Calculations on Ba2GeSe4 (space group P21/m) (biaxially strained by +3% in the (100) plane) with DFT (r2SCAN) yield an a-axis length of 6.907 Å, a unit-cell edge length b of 7.354 Å, a c-axis lattice parameter of 9.477 Å, a ρ_calc of 4.868 g/cc, an avg. NN distance rNN of 2.625 Å and a shortest Ge nearest-neighbour distance of 2.349 Å. Measurements on Ba2GeSe4 (P21/m) find a = 6.996, b = 7.094, c = 9.174 Å (diffraction structure determination, on the paper's own axes).
With DFT (r2SCAN), we obtain for IrGe4 (space group P3121) an a-axis length of 6.233 Å, a c-axis lattice parameter of 7.804 Å, a ρ_calc of 9.159 g/cc and an avg. NN distance rNN of 2.552 Å. Measurements on it find a = 6.209, c = 7.779 Å (single crystal, 300 K, X-ray diffraction).
With r2SCAN+D3(BJ), we obtain for ordered PtS0.2Se0.8Te (space group P3m1) (biaxially strained by +1% in the (0001) plane) an a-axis length of 3.927 Å, a c-axis lattice parameter of 24.98 Å, a ρ_calc of 9.762 g/cc, an avg. NN distance rNN of 2.607 Å, a shortest Se nearest-neighbour distance of 2.557 Å and a maximum distance from Se to its first-shell neighbors of 2.591 Å.
With r2SCAN+rVV10, we obtain for HfSn2PtS8 (space group P3m1) an a-axis length of 3.620 Å, a c-axis lattice parameter of 23.21 Å, a ρ_calc of 5.469 g/cc, an avg. NN distance rNN of 2.515 Å, a shortest Sn nearest-neighbour distance of 2.559 Å and a maximum distance from Sn to its first-shell neighbors of 2.561 Å.